{"formula": "LiO6TaTe", "sg": "R3", "xc": "DFT-r2SCAN", "mean atomic volume [Å3/atom]": 11}
{"formula": "Cu4IPSe4", "sg": "I-4", "xc": "DFT-r2SCAN", "mean atomic volume [Å3/atom]": 22}
{"formula": "Mg32TeSe25S6", "sg": "P-6m2", "xc": "DFT-PBEsol", "mean atomic volume [Å3/atom]": 20}
{"formula": "C3In2Ti4", "sg": "P-3m1", "xc": "DFT-r2SCAN", "mean atomic volume [Å3/atom]": 14}
{"formula": "Sn3Y5", "sg": "P63/mcm", "xc": "DFT-r2SCAN", "mean atomic volume [Å3/atom]": 29, "lab value": "volume = 28.03 Å³/atom (diffraction)"}
{"formula": "Ba3BrNbO6Sc", "sg": "P4/nmm", "xc": "r²SCAN+rVV10", "mean atomic volume [Å3/atom]": 17}
{"formula": "AlNi2Se4", "sg": "P-3m1", "xc": "r²SCAN+rVV10", "mean atomic volume [Å3/atom]": 19}
{"formula": "C4Ti3V", "sg": "Pm-3m", "xc": "DFT-r2SCAN", "mean atomic volume [Å3/atom]": 10}
{"formula": "Li2(NH3)Te", "sg": "P21/c", "xc": "vdW-DF3-opt2", "mean atomic volume [Å3/atom]": 14}
{"formula": "O4PrV", "sg": "I41/amd", "xc": "DFT-r2SCAN", "mean atomic volume [Å3/atom]": 15}
{"formula": "Ni4PtTaTe2", "sg": "I4/mmm", "xc": "DFT-r2SCAN", "mean atomic volume [Å3/atom]": 18}
{"formula": "AsO5Sb", "sg": "P4/n", "xc": "r²SCAN+rVV10", "mean atomic volume [Å3/atom]": 12, "lab value": "AsO5Sb (P212121): volume = 14.04 Å³/atom (diffraction)"}
{"formula": "Ca7CdO8", "sg": "Fm-3m", "xc": "DFT-r2SCAN", "mean atomic volume [Å3/atom]": 14}
{"formula": "Cd3Te2Br2", "sg": "P-4m2", "xc": "r²SCAN+rVV10", "mean atomic volume [Å3/atom]": 33}
{"formula": "LiMoP", "sg": "Pmmn", "xc": "DFT-r2SCAN", "mean atomic volume [Å3/atom]": 16}
{"formula": "Al8Cu16In8PdS31", "sg": "P1", "xc": "r²SCANh", "mean atomic volume [Å3/atom]": 20}
{"formula": "O4PbZr", "sg": "P2/c", "xc": "r²SCANh", "mean atomic volume [Å3/atom]": 13}
{"formula": "CHfNSc", "sg": "P4/mmm", "xc": "DFT-r2SCAN", "mean atomic volume [Å3/atom]": 12}
{"formula": "Al38N39V", "sg": "P31m", "xc": "DFT-r2SCAN", "mean atomic volume [Å3/atom]": 10}
{"formula": "C3Hf4Tl2", "sg": "R-3m", "case": "NM calculation", "xc": "DFT-r2SCAN", "mean atomic volume [Å3/atom]": 17}
{"formula": "Cu2VI5", "sg": "Cm", "xc": "revTPSS", "mean atomic volume [Å3/atom]": 31}
{"formula": "KMg3O15Sb3Ti2", "sg": "P-3", "xc": "r²SCAN+rVV10", "mean atomic volume [Å3/atom]": 12}
{"formula": "Ge2Na2O5", "sg": "P21/c", "xc": "HSEsol", "mean atomic volume [Å3/atom]": 14}
{"formula": "Ta3Ag", "sg": "C2/m", "xc": "DFT-r2SCAN", "mean atomic volume [Å3/atom]": 18}
{"formula": "ErS3TlZn", "sg": "R-3m", "xc": "r²SCAN+rVV10", "mean atomic volume [Å3/atom]": 23}
{"formula": "NaMgWN3", "sg": "C2/m", "xc": "DFT-r2SCAN", "mean atomic volume [Å3/atom]": 13}
{"formula": "F4RbTl", "sg": "Pbcm", "xc": "DFT-r2SCAN", "mean atomic volume [Å3/atom]": 18}
{"formula": "KMgNaSe4Sn", "sg": "P422", "xc": "r²SCAN+rVV10", "mean atomic volume [Å3/atom]": 26}
{"formula": "BaB2O4", "sg": "P21/c", "xc": "r²SCAN+rVV10", "mean atomic volume [Å3/atom]": 12, "lab value": "BaB2O4 (R3c): volume = 13.85 Å³/atom (173 K, diffraction)"}
{"formula": "PaO(BO3)", "sg": "Pmma", "xc": "r²SCAN+rVV10", "mean atomic volume [Å3/atom]": 15}
{"formula": "As2Ca8Cd2S7", "sg": "R-3m", "xc": "r²SCAN+rVV10", "mean atomic volume [Å3/atom]": 23}
{"formula": "Ca8CuGd15O32", "sg": "C2/m", "xc": "DFT-r2SCAN", "mean atomic volume [Å3/atom]": 16}